At the GFN1-xTB (tight binding) level, WZ indium monophosphide shows an average volume per atom of 27 Å3/atom. When InP (F-43m) is measured, the volume is 25.27 Å³/atom (diffraction).
According to GGA-PBE, V2Cr2W2Si5 [Ibam, #72] has an average volume per atom of 13 Å3/atom.
At the SCAN level, CsCl-type RuTi shows an average volume per atom of 14 Å3/atom. Experiment gives it a volume of 14.42 Å³/atom (diffraction).
According to GGA-PBEsol, ordered Mg0.5Zn0.5O [P3m1, #156] (under uniaxial strain of -1.5% in the [0001] direction) has an average volume per atom of 12 Å3/atom.
At the DFT-LDA level, Fe2Pt3 [R-3m, #166] shows an average volume per atom of 13 Å3/atom.
At the GGA-PBEsol level, ordered TiGe0.5Si1.5 [C2, #5] ((001) plane strained biaxially by -4.5%) shows an average volume per atom of 13 Å3/atom.
According to PET-OMat-S (machine-learned potential), Ta3TiC4 [Pm-3m, #221] has an average volume per atom of 11 Å3/atom.
At the GGA-PBE level, In2B2N3P [Cm, #8] shows an average volume per atom of 12 Å3/atom.
At the GFN1-xTB (tight binding) level, ordered Sn0.25Si0.75 [R3m, #160] (under uniaxial strain of +1% in the [11-20] direction) shows an average volume per atom of 24 Å3/atom.
According to PBE+D3, ordered Cd0.5Zn0.5Te [R3m, #160] ((0001) plane strained biaxially by -2.4%) has an average volume per atom of 31 Å3/atom.
At the revTPSS level, SnS2 [Fd-3m] (-1% uniaxial strain along [110]) shows an average volume per atom of 23 Å3/atom.
According to MACE-MPA-0 (machine-learned potential), Sn4SeSTe2 [P2/m, #10] has an average volume per atom of 29 Å3/atom.
According to DFT-LDA, Cd4SSeTe2 [Pm, #6] (1.5 GPa) has an average volume per atom of 28 Å3/atom.
At the GGA-PBEsol level, Ga3AsP2O12 [C2, #5] ((001) plane strained biaxially by +1.6%) shows an average volume per atom of 14 Å3/atom.
At the DFT-LDA level, trigonal Te [P3121] (at 2 GPa) shows an average volume per atom of 30 Å3/atom. In the lab, Te (P3121) at ambient pressure shows a volume of 33.99 Å³/atom (diffraction).
According to Stillinger-Weber (force field), ordered ZnS0.4Te0.6 [R3m, #160] (under uniaxial strain of -0.75% in the [1-100] direction) has an average volume per atom of 25 Å3/atom.